Simulation summary

Calculations on tetragonal AlAu2BaSn (P4/nmm, No. 129) with AM05 yield a DOS within ~0.2 eV of EF of 0.555 states/eV per atom.
Calculations on orthorhombic AgY (Cmcm, No. 63) with SevenNet-0 (machine-learned potential) yield a K0 of 65 GPa. When AgY (Pm-3m) is measured, the bulk modulus is 70.1 GPa (single crystal, from measured single-crystal elastic constants).
With evGW0@r2SCAN, we obtain for monoclinic Br2IOTa (C2/m, No. 12) a computed Eg (direct) of 3.434 eV.
Calculations on cubic AgS8Sc5 (F-43m, No. 216) with DFT-r2SCAN yield a computed Eg (direct) of 1.706 eV.